DFT results

formula; symmetry; theory; net magnetization [μB/atom]; observed
FeMg₃O₆; R-3; r2SCAN+U; 0.40; -
Mg₄Ca₈Sr; I4/mmm; DFT-r2SCAN; 0.04; -
Ni8Ga; I4/mmm; DFT-r2SCAN; 0.46; -
Cs2CuMnBr6; P4/nmm; r2SCAN+U+rVV10; 0.40; -
Cr₂C; Pnma; DFT-r2SCAN; 0.00; -
LiBi2PtO6; P21/c; DFT-r2SCAN; 0.06; -
NpKS₂; R-3m; r2SCAN+rVV10; 1.00; -
Cu₄U₃Ge₄; Immm; DFT-r2SCAN; 0.00; net moment = 0.464 μB/atom (along a, on a single crystal)
AuPt₆Ni₂; C2/m; DFT-r2SCAN; 0.00; -
NpLiRbBr₅; C2/c; r2SCAN+rVV10; 0.00; -
VScO₂Cl₂; Pmm2; r2SCAN+U+rVV10; 0.00; -
C₁₄H₁₂CuN₈S₂; C2/c; r2SCAN+rVV10; 0.00; -
OsURbO₆; Imma; DFT-r2SCAN; 0.00; -
CuMn₄Hf₅; P4/mmm; DFT-r2SCAN; 0.00; -
Co₄Mn₃As; I4/mmm; DFT-r2SCAN; 1.75; -
VInCuO₅; P2₁/c; DFT-r2SCAN; 0.00; -
Co₃Mn; I4/mmm; DFT-r2SCAN; 2.27; Co0.75Mn0.25 (alloy, Fm-3m): saturation moment per atom = 0.5 μB (magnetisation)
MnSiF₆; P2₁/c; r2SCAN+U; 0.00; -
ordered Hf₀.₅Ti₀.₅Zn; P4/mmm; DFT-r2SCAN; 0.00; -
LaRhPdP2; P4/nmm; DFT-r2SCAN; 0.00; -
MnAgRbTe₂; Cmme; r2SCAN+rVV10; 0.00; -
La2FeO5; Pnma; r2SCAN+U; 0.50; -
Cs2WCl4F2; C2/m; r2SCAN+U+rVV10; 0.00; -
CoYAsH; P4/nmm; DFT-r2SCAN; 0.20; -